Lattice constant a: calculated and measured

TbAl2Ge2 (P-3m1): calculated: PBEsol 4.213 Å | lab: 4.238 Å (diffraction)
CdB2H8 (P42nm): calculated: r2SCAN 6.008 Å | lab: 5.64 Å (powder X-ray diffraction)
LaZnPO (P4/nmm): calculated: HSE06 4.033 Å; PBE 4.045 Å; r2SCAN 4.027 Å | lab: 4.04 Å (powder); 4.042 Å (tetragonal, isostructural with LaFePO, 300 K, powder XRD)
NdCo9Si2 (I41/amd): calculated: PBE 9.711 Å | lab: 9.794 Å (BaCd11-derived tetragonal, polycrystal, along a, X-ray diffraction)
rock-salt ThC: calculated: HSE06 5.353 Å; BEEF-vdW 5.359 Å; LDA 5.265 Å; PBEsol 5.294 Å; BLYP 5.427 Å; optB86b-vdW 5.33 Å; r2SCAN 5.363 Å; PBE0 5.36 Å | lab: 5.34 Å (fcc); 5.338 Å (NaCl type); 5.346 Å (fcc); 5.342 Å (B1 (NaCl))
Cs2TiI6 double perovskite: calculated: HSE06 11.74 Å; r2SCAN 11.64 Å | lab: 11.5 Å
NdCrGe3 (P63/mmc): calculated: PBE 6.159 Å | lab: 6.126 Å (295 K, diffraction)
Lu8Te (P-62m): calculated: r2SCAN 8.949 Å | lab: 9 Å (diffraction)
Be3Nb (R-3m): calculated: r2SCAN 4.561 Å | lab: 4.561 Å (hR12)
La10OSe14 (I41/acd): calculated: revTPSS 15.93 Å; LDA 15.63 Å; PBE0 15.95 Å; HSE06 15.95 Å; PBE 16 Å; PBEsol 15.76 Å; r2SCAN+D3 15.91 Å; r2SCAN 16 Å | lab: 15.888 Å (153 K, diffraction); 15.92 Å (293 K, diffraction)
lead-tin yellow type I (Pb2SnO4) (P42/mbc): calculated: PBE 8.924 Å | lab: 8.74 Å (PbPb2O4 type); 8.728 Å (tetragonal description, ambient phase, single crystal, single-crystal X-ray diffraction); 8.738 Å (tetragonal)
LaNbO3 (Pm-3m): calculated: r2SCAN 4.05 Å | lab: 4.02 Å (cubic, powder, slight oxygen excess, Debye-Scherrer X-ray diffraction)